Computed values

With HSE06@PBE, we obtain for BiInS₂Te [Imm2] (pressurized to 4 GPa) a theoretical lowest direct bandgap of 1.083 eV.
Calculations on gallium aluminum nitride (Ga₃AlN₄) [Pm] (pressurized to 5 GPa) with HSE06@PBE yield a theoretical lowest direct bandgap of 3.953 eV. Experimentally, Ga3AlN4 (alloy, P63mc) has a band gap of 3.95 eV (film, 106 nm, 300 K, spectroscopic ellipsometry).
With LDA, we obtain for scandium gallium nitride (Sc₂GaN₃) [P4/mmm] (in the Sc₂AlN₃ lattice) (remark: doubtful: the gap is so narrow that the bands may be crossed or inverted) a theoretical lowest direct bandgap of 0.022 eV.
With PBE, we obtain for Zr₃Si₃N₈ [R3̄m] a theoretical lowest direct bandgap of 1.563 eV.
With PBEsol, we obtain for GeSi₂ [P3m1] (remark: doubtful: the gap is so narrow that the bands may be crossed or inverted) a theoretical lowest direct bandgap of 0.357 eV.
Calculations on thortveitite-type In₂Si₂O₇ (-1.2% [100] uniaxial strain) with GLLB-SC yield a theoretical lowest direct bandgap of 5.608 eV.
Calculations on Mg₂Cd₃SeTe₄ [Cm] (+1.5% [010] uniaxial strain) with PBE yield a theoretical lowest direct bandgap of 1.137 eV.
Calculations on In2AlPAs2 [Cm] with GW (G0W0@PBEsol) yield a theoretical lowest direct bandgap of 0.989 eV.
With PBEsol, we obtain for LiNbTeO6 [R3] a theoretical lowest direct bandgap of 2.401 eV.
With GLLB-SC, we obtain for SnSiO4 [Pmmm] (at 5 GPa) a theoretical lowest direct bandgap of 4.432 eV.
Calculations on scandium aluminum nitride (Sc₅AlN₆) [Cm] with PBEsol yield a theoretical lowest direct bandgap of 1.481 eV.
Calculations on Sn₂BiSb₃Te₈ [Cm] (+1.5% (100) biaxial strain) with HSE06@PBE (remark: doubtful: the step to a band edge, which was taken from another method's bands, may not hold here) yield a theoretical lowest direct bandgap of 0.229 eV.